DFT results

| Compound | Symmetry | System | Method | Remark | Result | experimental value |
|---|---|---|---|---|---|---|
| Ag2CrO2 | P-3m1 | spins up-up-down | LDA+U+SOC | - | magnetic moment 0.2 μ_B/atom | - |
| rhombohedral Ca₂N | R-3m | - | rVV10 | - | density of states within about 0.2 eV of the Fermi energy 0.321 states/eV per atom; average Fermi velocity 4.352 10⁵ m/s | - |
| Co2AgCuAl6 | P3m1 | at 6 GPa | AM05 | - | average volume per atom 14 A^3/atom | - |
| trigonal ordered Ge₀.₅Si₀.₅C | P3m1 | - | r2SCAN | - | formation enthalpy 0.4 eV per atom | - |
| rhombohedral LiLaTi₂O₆ | R3 | - | HSE06 | - | average volume per atom 11 A^3/atom | - |
| tetragonal Co₈Pt | I4/mmm | - | MACE-MPA-0 (machine-learned potential) | - | incompressibility 209 GPa | - |
| HfAgGe2 | P4/nmm | - | r2SCAN | - | formation enthalpy -0.3 eV per atom | - |
| orthorhombic Mg₄Mo₃WN₈ | Imm2 | (001) plane strained biaxially by -2% | GW (G0W0 from r2SCAN) | - | calculated smallest direct gap 2.045 eV | - |
| monoclinic SrScFe₄Ge₄ | C2/m | - | MACE-MPA-0 (machine-learned potential) | without LO-TO splitting | highest phonon wavenumber at q = 0 (without LO–TO splitting) 218 1/cm | - |
| orthorhombic KInS₂ | Pna2₁ | (100) plane strained biaxially by +1% | r2SCAN | - | average volume per atom 29 A^3/atom | unstrained KInS2 (C2/c): volume 27.91 Å³/atom (diffraction) |
| monoclinic GaAlBSb₃ | Cm | - | evGW@r2SCAN | - | calculated smallest direct gap 1.166 eV | - |
| Sr3Ag2Zn2P4 | P-3m1 | -1.2% biaxial strain in the (10-10) plane | r2SCAN | - | c-axis lattice parameter 15.20 Å; mass density 5.050 g cm⁻³; mean nearest-neighbor separation 2.639 Å; minimum first-shell distance around Ag 2.468 Å; distance from silver to the furthest atom in its first coordination sphere 2.476 Å; out-of-plane strain normal to (10-10) 0.720 % | - |
| ZrRuCoGe | F-43m | - | PBEsol | - | density of states within about 0.4 eV of the Fermi energy 0.550 states/eV per atom; near-E_F spin polarization 43.92 %; highest spin magnetic moment among all atomic sites 0.818 Bohr magnetons | - |
| LiMgPdSn-type CrFeCoGe | - | - | HSE12s | - | magnetic moment 1.5 μ_B/atom | saturation moment per atom 0.7625 μB (polycrystal, 1.8 K, VSM) |
| Cd3Y3AgCuZn | P-6 | - | r2SCAN | - | calculated band gap 0.0 eV | - |
| rhombohedral Sr₃SiN₃ | R-3 | - | SCAN | - | CBM effective mass 1.70 m₀ | - |